Calculated properties

BaSrSTe (R3m) / WC / theoretical smallest direct gap: 2.025 eV
GeSi6C (P-42m), on the lattice of SnSi6C / HSE / theoretical band gap: 0.00 eV
Hf₂RuZn (Fm3̄m) / r²SCAN / lowest optical phonon at the zone centre (negative if imaginary): 102.8 cm⁻¹
La₃Y₃Au₄Zn₂ (I4/mmm) / r²SCAN+SOC / formation energy: -0.71 eV per atom
Zr₂NiGe (P2₁/m) / MACE-MPA-0 (machine-learned potential) / lowest optical phonon at the zone centre (negative if imaginary): 83.85 cm⁻¹
hcp Co / LDA (VWN) / density of states within about 0.2 eV of the Fermi level: 0.885 states/eV per atom / spin polarisation near the Fermi level: -57.44 % / largest spin moment on one atom: 1.593 μB [observed: ordered moment 1.71 μB (powder, for Co)]
Mg₂Ag₄Si₂SeS₇ (Pm) / r²SCAN / mean electron effective mass: 0.25 electron masses
Cu₂CdSnTe₄ (I4̄2m), +1.6% strain along the [001] axis, no transverse cell relaxation / HSE / theoretical smallest direct gap: 0.688 eV / energy relative to the unstrained cell: 1.512 meV/atom / uniaxial stress, positive in tension: 0.985 GPa
CoNiAl₂ (P4/mmm), using the CoNiZn₂ cell parameters / rSCAN / net magnetic moment: 0.25 μB per atom
MgCd2WN4 (I-42m), on the lattice of MgZn2WN4 / HSE / theoretical band gap: 3.14 eV
MgBi2F12 (P-1) / r²SCAN+D3(BJ) / mean electron effective mass: 0.96 electron masses
SrCaO₄ (C2), +3% (001) biaxial strain / PET-OMat-S (machine-learned potential) / lowest optical phonon at the zone centre (negative if imaginary): 123.3 cm⁻¹ / mean lattice thermal conductivity at 300 K: 3.447 W/(m K) / mean lattice thermal conductivity at 300 K with a single isotope of each element: 3.455 W/(m K)
SiCl4 (I-42m) / rVV10 / lowest optical phonon at the zone centre (negative if imaginary): 62.00 cm⁻¹
Sr₃Zn₃Bi₂AsH₃ (R3) / HSE / formation energy: -0.65 eV per atom
V₃Ge₂Sn (Imm2) / r²SCAN (remark: doubtful) / net magnetic moment: 0.65 μB per atom
BaCoAsO6 (P312) / r²SCAN / hole mass (harmonic mean over directions): 1.658 m_e / largest spin moment on one atom: 1.340 μB